First-principles data

| Compound | Symmetry | experiment | Theory | Remark | Cell volume per atom [A^3/atom] |
|---|---|---|---|---|---|
| hexagonal chromium monohydride | - | - | revPBE+D3 | - | 6.4 |
| Ca2N | R-3m | volume 24.02 Å³/atom (298 K, diffraction) | LDA | - | 22.2 |
| BaNiF4 | Cmc21 | volume 14.59 Å³/atom (296 K, diffraction) | LDA | - | 13.3 |
| magnesium aluminate spinel | - | volume 9.42 Å³/atom (diffraction) | PET-OMATPES (a learned potential that was trained on r2SCAN), at its own relaxed structure and not DFT's | - | 9.4 |
| AlB2-type chromium diboride | P6/mmm, #191 | volume 7.82 Å³/atom (diffraction) | SCAN | - | 7.8 |
| B2 ScAg | Pm$\bar{3}$m, #221 | volume 19.86 Å³/atom (diffraction) | PBEsol | - | 19.4 |
| LBO (lithium triborate) | - | volume 9.06 Å³/atom (298 K, diffraction) | revPBE | it relaxed far from the starting structure | 10.0 |
| YFe$_{3}$ | R$\bar{3}$m, #166 | - | vdW-DF2 | - | 16.2 |
| β-brass (CuZn) | Pm-3m | volume 12.77 Å³/atom (diffraction) | revPBE+D3 | - | 12.0 |
| Heusler Rh$_{2}$MnSn | - | volume 15.20 Å³/atom (diffraction) | LAK | - | 16.1 |
| GdAg$_{2}$ | I4/mmm, #139 | volume 21.84 Å³/atom (diffraction) | r2SCAN | - | 21.8 |
| orthorhombic PtSi | Pnma | volume 14.95 Å³/atom (diffraction) | PET-OMat (a learned potential that was trained on PBE), at its own relaxed structure and not DFT's | - | 15.3 |
| cubic germanium telluride | Fm$\bar{3}$m, #225 | volume 27.16 Å³/atom (diffraction) | r2SCAN0 | - | 26.3 |
| Fe$_{2}$MnGa | Fm$\bar{3}$m, #225 | - | HSE06 | - | 14.0 |
| rutile zinc fluoride | - | volume 11.56 Å³/atom (diffraction) | PBE | - | 12.2 |
| manganese(II,III) oxide (Mn$_{3}$O$_{4}$) | I4$_{1}$/amd, #141 | volume 11.25 Å³/atom (295 K, diffraction) | LAK | - | 11.5 |
| rock-salt calcium selenide | Fm$\bar{3}$m, #225 | - | HSE06+D3 | - | 24.8 |
| Ag$_{3}$CuS$_{2}$ | I4$_{1}$/amd, #141 | volume 18.41 Å³/atom (diffraction) | revTPSS | - | 17.2 |
| rock-salt barium telluride | - | volume 42.62 Å³/atom (diffraction) | vdW-DF3-opt2 | - | 42.5 |
| MnP-type IrSi | Pnma | volume 13.99 Å³/atom (diffraction) | HSE06+D3 | - | 13.4 |
| barium nickel tantalate (Ba$_{3}$NiTa$_{2}$O$_{9}$) | P$\bar{3}$m1, #164 | volume 13.53 Å³/atom (diffraction) | PBE0 | - | 13.5 |
| BaNd2ZnO5 | I4/mcm | volume 14.72 Å³/atom (diffraction) | revPBE | - | 15.4 |
| Sc$_{5}$Ge$_{3}$ | P6$_{3}$/mcm, #193 | - | PBEsol | - | 19.6 |
| rutile germanium dioxide | P4$_{2}$/mnm, #136 | volume 9.22 Å³/atom (diffraction) | optB88-vdW | - | 9.6 |
| Ag$_{2}$In$_{2}$GeSe$_{6}$ | Cc, #9 | volume 25.76 Å³/atom (diffraction) | AM05 | - | 26.3 |
| beta-lead dioxide | - | volume 13.88 Å³/atom (diffraction) | PBEsol | - | 14.2 |
| monoclinic HfO2 | P21/c | volume 11.53 Å³/atom (diffraction) | RPBE | - | 12.1 |
| Ba$_{8}$Sn$_{4}$S$_{15}$ | Pca2$_{1}$, #29 | - | r2SCAN+rVV10 | - | 28.8 |
| beta-AgI | P63mc | volume 34.03 Å³/atom (diffraction) | vdW-DF2 | - | 40.2 |
| BaSn$_{2}$S$_{5}$ | Pccn, #56 | volume 25.21 Å³/atom (293 K, diffraction) | r2SCAN | - | 26.0 |
| rock-salt YbSe | Fm-3m | volume 22.67 Å³/atom (diffraction) | vdW-DF-cx | - | 23.8 |
| kosmochlor (NaCrSi$_{2}$O$_{6}$) | - | volume 10.46 Å³/atom (diffraction) | vdW-DF3-opt2 | - | 10.5 |